Computed values

[DFT (r2SCAN)] BaO6TeTi (space group P-31c, no. 163): ρ = 4.99 g cm⁻³, decomposition energy ΔE_d (compound minus competing phases) = -47 meV atom⁻¹, cohesion energy = 5.34 eV per atom
[DFT (PBEsol)] CaPPt3 (space group P4/nmm, no. 129): cell volume per atom = 17.3 Å^3/atom
[TASK] magnesium aluminate (space group Imma, no. 74): calculated difference between the minimum direct gap and the fundamental gap with the TASK functional = 0.00 eV
[r2SCAN+rVV10] Sb4Te (space group P3m1, no. 156), (0001) face: γ_surf = 0.21 J/m2
[DFT (r2SCAN)] Mg2Cr8Pd9Pt4Ag (space group P4/mmm), (001) surface (remark: on the Mg2PdAg side of (001), C next to Pd, O to Ag and Mg): r2SCAN activation energy for CO2 dissociation from the gas phase = 0.05 eV, CO2 dissociation barrier relative to the adsorbed molecule at the r2SCAN level = 0.95 eV, r2SCAN saddle-point energy for CO2 dissociation = 0.05 eV, adsorption energy ΔE_ads of CO2 dissociated into neighboring fragments, calculated with r2SCAN = -0.51 eV
[DFT (r2SCAN)] Nb3VO4 (space group Pm-3n): net magnetic moment μ = 0.18 Bohr magnetons per atom
[r2SCAN+rVV10] Ag3In2(PO4)3 (space group C2/c): ρ = 5.74 g cm⁻³, decomposition energy ΔE_d (compound minus competing phases) = -5 meV atom⁻¹, cohesion energy = 4.87 eV per atom
[DFT (r2SCAN)] O5SnZr2 (space group P21, no. 4): calculated band-gap energy = 2.27 eV
[DFT (r2SCAN)] Al6Ca2O11 (space group Pnnm, no. 58): formation enthalpy = -3.30 eV per atom
[r2SCAN+rVV10] PdSe3Sr4 (space group R-3m, no. 166), elements: metals (remark: another defect is cheaper): minimum site-exchange energy of two unlike atoms = 6.26 eV
[hybrid DFT (HSE06)] LaLi5NaSb3 (space group R3m, no. 160): calculated min. direct gap = 1.33 eV, calculated E_gap with SO coupling = 0.43 eV
[r2SCAN+rVV10] AgBr3Cs2 (space group Pnma, no. 62): ρ = 4.46 g cm⁻³, decomposition energy ΔE_d (compound minus competing phases) = 3 meV atom⁻¹, cohesion energy = 3.05 eV per atom
[band alignment in G0W0 (on r2SCAN's bands)] Na2O8Sr7 (space group P-3m1, no. 164), (0001) face: E_vac − E_VBM (G0W0, lowest-energy surface) = 3.98 eV, electron affinity from one-shot GW = -1.22 eV
[a hybrid's calculation of manganese's light (HSE06 ΔSCF on r2SCAN+U's structure, scaled to measurement)] Ba2MgO9SrTa2 (space group P3m1, no. 156): emission energy E_em of Mn²⁺ = 1.65 eV
[DFT (r2SCAN)] As3O9Sb (space group Cc, no. 9): formation enthalpy = -1.22 eV per atom
[DFT (r2SCAN)] Ag8Al7BeO16 (space group R-3m, no. 166) (remark: the magnetic order is undecided): net magnetic moment μ = 0.03 Bohr magnetons per atom